Calculated properties

| compound | symmetry | case | functional | remark | result | expt. |
|---|---|---|---|---|---|---|
| AgCrS2 | R3m | -2% uniaxial strain along [0001] | DFT-r2SCAN | - | average volume per atom 18 Å³ per atom | unstrained AgCrS2 (R3m): volume = 18.11 Å³/atom (diffraction) |
| RuW2NbO8 | Cmmm | +4.5% uniaxial strain along [001] | DFT-PBEsol | - | largest O–ligand distance in the first coordination shell 2.092 Å; mean transverse normal strain -1.405 % | - |
| ScSbSeTe2 | - | sheet | vdW-DF-cx | without LO-TO splitting | highest-frequency Γ mode without LO–TO splitting 244 cm-1 | - |
| SnSi7 (tin silicide) | #156 | - | DFT (LDA) | - | calculated band-gap energy 0.0 eV | - |
| Ti3Ga | I4/mmm | - | PET-OMat-S (machine-learned potential) | - | bulk elastic modulus 113 GPa | - |
| cubic LaAlO3 | Pm-3m | - | MACE-MPA-0+D3(BJ) (machine-learned potential) | - | average volume per atom 11 Å³ per atom | volume = 11.08 Å³/atom (diffraction) |
| NaFeO2 (sodium iron oxide) | #166 | antiferromagnetic order between adjacent (11-20) planes | WC | - | net magnetization 0.0 Bohr magnetons per atom | - |
| GaAlAsSb | #156 | - | HSE06@PBE | - | calculated direct band gap 0.886 eV | - |